Calculated properties

CuNiZn2Ge (P2/m), 1 + 1 superlattice by DFT-r2SCAN -> mean distance from Ni to its 11 nearest neighbours 2.542 Å, mean distance from Cu to its 11 nearest neighbours 2.559 Å
Mn2FeCo (Amm2, #38), superlattice with 1/1 periodicity by DFT-r2SCAN -> density 9.164 g/cm³, mean distance to the nearest neighbour 2.335 Å, lattice constant a 3.842 Å, lattice constant b 2.422 Å, lattice constant c 17.50 Å, mean distance from Co to its 11 nearest neighbours 2.407 Å
Y6ZnCdN2 (P4/mmm, #123), superlattice with 1/1 periodicity by DFT-r2SCAN -> formation energy -0.85 eV/atom
Ca2MoWO8 (P2/c), 2 + 2 superlattice by DFT-r2SCAN -> hole mass (harmonic mean over directions) 2.196 m_e
AlGaN2 (P3m1), 3 + 3 superlattice by DFT (LDA) -> electron effective mass 0.27 m_e
LiCuAl2Se4 (I-4) by DFT-HSE06 -> hole mass (harmonic mean over directions) 0.658 m_e
zincblende CoN by SevenNet-0 (machine-learned potential) -> volume 9.6 Å³/atom
TiNbBi (P4/nmm, #129) by MS-PBEl (remark: doubtful: it includes the strain energy of another functional's geometry) -> formation energy -0.07 eV/atom
Cr3Au (Pm-3n, #223) by PBEsol+DMFT -> largest lasting moment of a d shell in the paramagnet 0.542 μB, largest instantaneous moment of a d shell 2.171 μB, mass enhancement of the quasiparticles 1.552
FeCoRuGe (F-43m), 1 + 1 superlattice by DFT-HSE06 -> magnetic moment 1.25 μB/atom [measured: FeCoRuGe (F-43m): saturation moment per atom 1.25 μB (5 K, isothermal magnetisation)]
CaPbCu4O6 (Pmm2, #25), superlattice with 1/1 periodicity by SevenNet-l3i5 (machine-learned potential) -> elastic Debye temperature 266.2 K
Y2SeSF2 (P2/c, #13), superlattice with 2/2 periodicity by DFT-r2SCAN -> electron effective mass 0.76 m_e